Simulation summary

## Pb1 S4 Te1 Zn4 (#160)
LDA results
V/N: 23 Å³/atom

## Ca1 Cd1 Ga3 (#22)
HSE06 results
near-Fermi-level density of states (DOS, window half-width ≈ 0.4 eV): 0.197 states/eV per atom

## Cs5 F4 Fr1 H2 (#12)
PBEsol results
electron band mass: 0.45 mₑ

## C1 Hf1 V1 (#31)
HSE06 results
V/N: 13 Å³/atom

## Cd1 N2 Si1 (#122), at 15 GPa
BEEF-vdW results
V/N: 11 Å³/atom

## C2 Co4 Cu1 Fe1 Sc2 (#139)
SOGGA results
ΔHf: -0.2 eV/atom

## TiCoSi (Pnma)
PBEsol results
bulk modulus B0: 197 GPa

## L10 VIr (P4/mmm)
revTPSS results
V/N: 14 Å³/atom
measured: volume = 13.79 Å³/atom (diffraction)

## Co2 Ga3 Ru1 (#123)
PET-OMat-S (machine-learned potential) results
c44: 90.13 GPa
Poisson's ratio (Hill): 0.312
polycrystalline longitudinal sound velocity: 5.432 km/s
transverse acoustic velocity vT in polycrystalline form: 2.838 km/s
θD^el: 405.5 K

## Al1 As4 Ga1 Mg1 Sn1 (#82), at 1 GPa
r2SCAN results
V/N: 25 Å³/atom

## Al1 N4 Sc2 Y1 (#156)
LDA+SOC results
remark: without LO-TO splitting
highest phonon wavenumber at q = 0 (without LO–TO splitting): 678 cm-1

## ZrTa3Al2 (Fmm2)
r2SCAN+SOC results
V/N: 18 Å³/atom

## O3 Ti5 Zr1 (#157)
HSE06 results
near-Fermi-level density of states (DOS, window half-width ≈ 0.2 eV): 0.235 states/eV per atom

## Zn2Hg2SeTe3 (P3m1)
MACE-MPA-0 (machine-learned potential) results
V/N: 32 Å³/atom

## Cd1 Fe2 Ti8 Zn1 (#139)
optB88-vdW results
near-Fermi-level density of states (DOS, window half-width ≈ 0.4 eV): 0.812 states/eV per atom

## H6 Rh1 Y1 (#166)
PBEsol results
V/N: 8 Å³/atom